Simulation summary

| formula | symmetry | system | measured | theory | remark | result |
|---|---|---|---|---|---|---|
| rhombohedral HgO$_{14}$SrTa$_{3}$Tl$_{3}$ | R$\bar{3}$m, rhombohedral | - | - | r2SCAN+rVV10 | - | energy of formation -2.19 eV/atom |
| cubic AlN | F$\bar{4}$3m, cubic | - | AlN (P63mc): volume = 10.43 Å³/atom (diffraction) | HSE06 | - | volume 10.4 Å³/atom |
| orthorhombic C$_{2}$NTa$_{3}$ | Immm, orthorhombic | H interstitial defect | - | r2SCAN | - | binding energy of one added H atom -2.13 eV; volume that one added H atom takes up 3.2 Å³; change of the cell's net moment with one H atom added 0.00 μB |
| Y4Fe2O9 | P21/c | - | - | r2SCANh | the magnetic order is undecided | net moment 0.00 μB/atom |
| orthorhombic Hg$_{2}$S$_{3}$Zn | Cmc2$_{1}$, orthorhombic | H interstitial defect | - | a hydrogen-like model (on r2SCAN's band mass) | a hydrogen-like estimate | defect's donor level, below the conduction-band bottom 0.01 eV; defect's deepest level, from the nearer band edge 0.01 eV |
| cubic As$_{5}$Ga$_{2}$Ru$_{3}$ | I$\bar{4}$3m, cubic | - | - | r2SCAN+rVV10 | - | volume 16.1 Å³/atom |
| cubic CuLi$_{2}$Zn(110) surface | Fm$\bar{3}$m, cubic | - | - | r2SCAN | - | surface energy 0.76 J/m2 |
| monoclinic GdHfMgO$_{6}$Rb$_{3}$ | C2, monoclinic | - | - | HSE06 | - | computed least direct gap 5.06 eV; computed band gap with spin-orbit coupling 5.00 eV |
| monoclinic BeGaN$_{3}$Si | P2$_{1}$, monoclinic | - | - | r2SCAN | - | hole self-trapping energy 0.10 eV; depth of the self-trapped hole's level 1.07 eV |
| cubic Al$_{2}$CuFe | Fm$\bar{3}$m, cubic | - | - | r2SCAN | - | largest atomic moment 1.85 μB; magnetisation 0.00 T; size of the spin polarisation at Fermi level 0.00 %; lead of parallel spins over the best other order -48 meV per magnetic atom |
| orthorhombic ordered OsGa$_{0.5}$Al$_{1.5}$ | Amm2, orthorhombic | - | - | r2SCAN | - | shear modulus 152 GPa; Young's modulus 366 GPa |
| Pt5Cd2AlSi7 | Imm2 | - | - | r2SCAN | - | bulk modulus 146 GPa |
| rhombohedral Hf$_{3}$MnSe$_{7}$ | R$\bar{3}$, rhombohedral | - | - | r2SCAN+rVV10 | - | energy of formation -1.38 eV/atom |
| AuScO2 | R-3m | - | - | r2SCAN | - | density 8.24 g/cm³; energy above competing phases 18 meV/atom; cohesive energy 5.71 eV/atom |
| trigonal Hg$_{7}$MoP$_{13}$ | P$\bar{3}$, trigonal | - | - | r2SCAN | - | density 6.53 g/cm³; energy above competing phases 198 meV/atom; cohesive energy 2.42 eV/atom |
| cubic LuO | Fm$\bar{3}$m, cubic | - | - | r2SCAN | - | volume 12.8 Å³/atom |
| triclinic Bi$_{13}$O$_{24}$Tm$_{3}$(01$\bar{1}$) surface | P1, triclinic | - | - | r2SCAN | - | surface energy 0.38 J/m2 |
| monoclinic Ru$_{8}$Sn$_{5}$Ta$_{3}$ | C2/m, monoclinic | - | - | r2SCAN | the magnetic order is undecided | largest atomic moment 0.34 μB; magnetisation 0.00 T; size of the spin polarisation at Fermi level 0.00 %; lead of parallel spins over the best other order -1 meV per magnetic atom |
| orthorhombic InIr$_{3}$S$_{3}$Te$_{2}$(110) surface | P2$_{1}$2$_{1}$2$_{1}$, orthorhombic | - | - | r2SCAN+rVV10 | - | surface energy 1.16 J/m2 |
| rhombohedral C$_{19}$Lu$_{12}$V$_{8}$ | R$\bar{3}$m, rhombohedral | - | - | r2SCAN | - | volume 12.3 Å³/atom |
| orthorhombic AlGdMgO$_{4}$ | Pnma, orthorhombic | - | - | r2SCAN | - | shear modulus 99 GPa; Young's modulus 253 GPa |
| triclinic AgCl$_{4}$Nd(010) surface | P$\bar{1}$, triclinic | - | - | r2SCAN+rVV10 | - | surface energy 0.24 J/m2 |
| monoclinic CuIrTe$_{4}$(10$\bar{1}$) surface | P2/m, monoclinic | - | - | r2SCAN+rVV10 | - | surface energy 0.40 J/m2 |
| cubic AgCu$_{6}$O$_{8}$ | Fm$\bar{3}$m, cubic | - | - | r2SCAN | - | bulk modulus 143 GPa |